1. Li1 Pd2 Sn1 (Fm-3m): DFT (LDA) (remark: doubtful: it includes the strain energy of another functional's geometry) energy of formation -0.66 eV/atom
2. ordered Mg0.2Hg0.8Te(100) (I-4m2), 9.2 Å slab: DFT (PBE) electron affinity 3.95 eV
3. LaOI (P4/nmm): HSE06@PBE calculated band gap 5.17 eV; vs experiment: optical gap 4.82 eV (powder, diffuse reflectance edge)
4. MgZn5Se3Te3 (P3m1), neutral H interstitial, 36-atom cell, from the pure elements: PBE+D3 (remark: doubtful: it includes the strain energy of another functional's geometry) defect formation energy 0.88 eV
5. ordered AlSe0.5S0.5, neutral aluminum-on-selenium antisite in a sheet, calculated in a cell of 36 atoms: DFT (PBEsol) height between the outermost atoms 5.067 Å, mean outward shift of the defect site's first shell of neighbours 0.401 Å, largest shift of a host atom 0.440 Å
6. NaCl-type indium monotelluride(001), 15.4 Å slab: PET-OMAD-S (machine-learned potential) surface energy 0.22 J/m2
7. Ti4CN3 (R-3m), (11-20) surface, 6.0 Å film: DFT (PBE) work function 3.54 eV
8. silicon carbide (R3m), phosphorus at the silicon position, -1% biaxial strain in the (111) plane, 1/16 doping: MS2 (remark: doubtful: it includes the strain energy of another functional's geometry) substitution energy 1.60 eV
9. alpha-gallium oxide(0001) (R-3c), 4.5 Å slab: revTPSS ionization energy 6.17 eV
10. Ag1 Au3 Cu1 Sn3 (Pm), neutral gold monovacancy (site 2 of 3), calculated in a cell of 32 atoms: DFT (PBE) mean outward shift of the defect site's first shell of neighbours -0.163 Å, largest shift of a host atom 0.224 Å
11. Co3 Cu3 S4 Se2 (P3m1), chlorine at the selenium position (3-fold site), 16.7% Cl doping: rVV10 lattice constant a 3.677 Å, lattice constant c 17.71 Å, mean distance from the doped site to its 3 nearest neighbours 2.303 Å, change in volume per atom 1.012 %
12. CsRbSnCl6 (F-43m): DFT (LDA) energy of formation -1.74 eV/atom
13. rock-salt lead telluride(110), 9.1 Å slab: PET-MAD-S 1.6 (machine-learned potential) surface energy 0.27 J/m2
14. ordered Cd0.5Zn0.5Se(11-20) (R3m), 6.2 Å slab: DFT (PBEsol) surface energy 0.37 J/m2
15. Ga5As2Sb3, (100) film, about 8 Å thick ({110} on the underlying cubic axes), with N for the outermost As: DFT (LDA) electron affinity 4.06 eV
16. chromium monoboride(001) (Cmcm), 7.3 Å slab: DFT (PBEsol) (remark: doubtful) density of states within about 0.2 eV of the Fermi level 1.025 states/eV per atom
17. ordered AlP0.25As0.75 (Amm2): GFN1-xTB (tight binding) bulk modulus 69 GPa
18. WMoGeSi3 (Amm2): PET-OMat-S (machine-learned potential) volume 14.0 Å³/atom
19. wurtzite zinc sulfide, nitrogen at the sulfur position, 1/18 substitution: PET-MAD-S 1.6 (machine-learned potential) substitution energy 3.07 eV
20. ordered Si0.125Ge0.875 (R3): DFT (PBE) volume 21.1 Å³/atom
21. Fe3PtPd2 (P4/mmm), (110) surface, 5.8 Å film: DFT (PBEsol) net moment 1.77 μB/atom
22. C40 niobium digermanide: PET-MAD-S 1.6 (machine-learned potential) elastic constant C44 118.7 GPa
23. Ga6P5As (R3), Al substituting for Ga (site 3 of 4), 1 in 12: DFT (PBE) calculated widest gap near the Fermi level 1.216 eV, calculated gap between filled and empty levels 1.216 eV
24. w-boron nitride (P6_3mc), neutral boron monovacancy, calculated in a cell of 48 atoms: revTPSS (remark: doubtful: the moment doesn't fit the electron count, so bands are partly filled on this k-mesh) net spin moment of the cell 1.863 μB, largest spin moment on one atom 0.395 μB